Calculated properties

GGA-PBE run on baddeleyite-type NOTa, uniaxially strained by +3% along [100] finished: volume = 11 Å³ per atom [measured: unstrained NOTa (P21/c): volume 10.66 Å³/atom (diffraction)]